Calculated properties

formula  symmetry  system  theory  remark  result  experiment
SrGeSSe  P4/mmm  -  hybrid DFT (HSE06)  -  calculated minimum direct band gap 1.109 eV; mh* (harmonic average over directions) 0.134 m_0  -
Mg5BaP4  P-3m1  [1-100] axis strained by +2.25%, remaining dimensions unchanged  DFT-PBEsol  -  ε(0) 21.0  -
W2BaK2O8  R-3m  -  TPSS  doubtful  mh* (harmonic average over directions) 4.544 m_0  -
Al2GaInN4  P3m1  -  DFT-PBEsol  -  lowest q = 0 optical phonon frequency ν_opt (minus sign if imaginary) 82.16 cm⁻¹; κl,avg (300 K) 83.12 W/m-K; lattice thermal conductivity κ⊥ (normal to c) at 300 K 102.2 W/m-K; κL along the c axis at 300 K 45.04 W/m-K; directionally averaged lattice thermal conductivity at 300 K without isotope scattering 86.31 W/m-K  -
HgSn2Pb2Se5  Cm  -  LAK  doubtful  conduction-band effective mass 0.17 m_0  -
NiC2N2SeS  Cm  uniaxial [010] strain of +3%  rVV10  -  max. atomic spin moment ms 1.304 Bohr magnetons; strain energy Es 1.568 meV atom⁻¹; σ (uniaxial, tension positive) 0.977 GPa  -
Cu2GaScO4  P-3m1  1:1 superlattice  DFT (r2SCAN)  -  mean atomic volume 11.9 Å³/atom  -
hexagonal TiB2  -  -  AM05  -  average DOS within approximately ±0.4 eV of the Fermi level 0.135 states/eV per atom  -
CoIrRuNb  Pmmm  biaxially strained by +1.6% in the (001) plane  DFT-PBEsol  -  lowest q = 0 optical phonon frequency ν_opt (minus sign if imaginary) 138.4 cm⁻¹  -
SiO2  Cc  -  HISS  -  calculated minimum direct band gap 8.511 eV  SiO2 (P42/mnm): optical gap = 8.75 eV (single crystal, 290 K, optical absorption threshold)
SnZr6Al  P-6m2  cell parameters taken from MgZr6Sn  DFT (LDA)  -  average DOS within approximately ±0.2 eV of the Fermi level 0.687 states/eV per atom  -
Nb2ZrC  Cmmm  -  SG4  -  ΔEf -0.42 eV per atom  -
Cd2Si2PSbAs2  C2  -  vdW-DF-cx  doubtful: it includes the strain energy of another functional's geometry  ΔEf -0.04 eV per atom  -
stannite-type InMn2CuSe4  I-42m  -2.25% equibiaxial strain in (001), other strain components zero  AM05  -  magnetic moment per atom 0.00 Bohr magnetons per atom  -
InAl3PSb3  R3m  -3% uniaxial strain along [11-20]  PET-OMAD-S+D3(BJ) (machine-learned potential)  -  mean atomic volume 26.8 Å³/atom  -
Rh2YB2C  I4/mmm  -  r2SCAN-L  -  average DOS within approximately ±0.2 eV of the Fermi level 0.346 states/eV per atom  -
SrMgS2O8  R-3  +3% biaxial strain in the (0001) plane, other dimensions held  hybrid DFT (HSE06)  -  calculated minimum direct band gap 7.733 eV; strain energy Es 9.589 meV atom⁻¹; average in-plane stress (tensile positive) 3.956 GPa  -
CdCaBaSb2  Cmc21  -  hybrid DFT (HSE06)  -  calculated E_gap 0.81 eV  -
ZnCdMg2O4  P-4m2  uniaxial [001] strain of +1%  DFT (r2SCAN)  -  lattice parameter a 3.293 Å; length of lattice vector c 9.466 Å; ρ 4.699 g/cm³; mean nearest-neighbour distance 2.003 Å; d_min(O–first shell) 1.974 Å; maximum distance from O to its first-shell neighbors 2.189 Å  -
CaAu2AgZn2  P-3m1  -  AM05  -  ΔEf -0.39 eV per atom  -
HfS2Br2  P-1  -  DFT (r2SCAN)  doubtful: it includes the strain energy of another functional's geometry  ΔEf -1.42 eV per atom  -
NiZnP  P4/nmm  -  PET-OMat-S (machine-learned potential)  -  mean atomic volume 13.4 Å³/atom  -
wurtzite BeSe  P63mc  -1.5% biaxial strain in the (11-20) plane  DFT (r2SCAN)  -  lattice parameter a 3.609 Å; length of lattice vector c 5.920 Å; ρ 4.326 g/cm³; mean nearest-neighbour distance 2.213 Å; d_min(Se–first shell) 2.213 Å; maximum distance from Se to its first-shell neighbors 2.228 Å  unstrained BeSe (sphalerite, F-43m): density = 4.315 g/cm³
GaAlSSe2  R3m  -  HSE06+D3  -  lowest q = 0 optical phonon frequency ν_opt (minus sign if imaginary) 43.00 cm⁻¹  -